At the DFT (PBE) level, zinc metasilicate (No. 12) (+2% [010] uniaxial strain) shows a cell length a of 12.18 angstrom, a unit-cell parameter b of 2.908 angstrom, a lattice parameter c of 5.828 angstrom, a D_calc of 4.734 g cm⁻³, an average nearest-neighbour interatomic distance of 1.773 angstrom and a min. Si–1NN distance of 1.664 angstrom. Experiment gives unstrained ZnSiO3 (amorphous) a density of 3.86 g/cm³ (glass).
At the DFT (r2SCAN) level, ordered Hf0.5Zr0.5VSi2 (No. 25) (P = 10 GPa) shows a maximum distance from Si to its first-shell neighbors of 2.954 angstrom and a relative change in volume ΔV/V_0 of -5.914 %.
According to hybrid DFT (HSE06), a sheet of GeSSe (+1.6% biaxial strain in its plane) has a calculated band gap of 0.9 eV.
At the hybrid DFT (HSE06) level, Li2NiMn3O8 (No. 166) (+1% biaxial strain parallel to (0001)) (remark: not the ground state) shows a net magnetic moment μ of 0.8 μ_B/atom. Experimentally, unstrained LiNi0.5Mn1.5O4 (cation-ordered cubic spinel, P4332) has a saturation moment per atom of 0.4571 μB (powder, 2 K, VSM magnetization isotherm).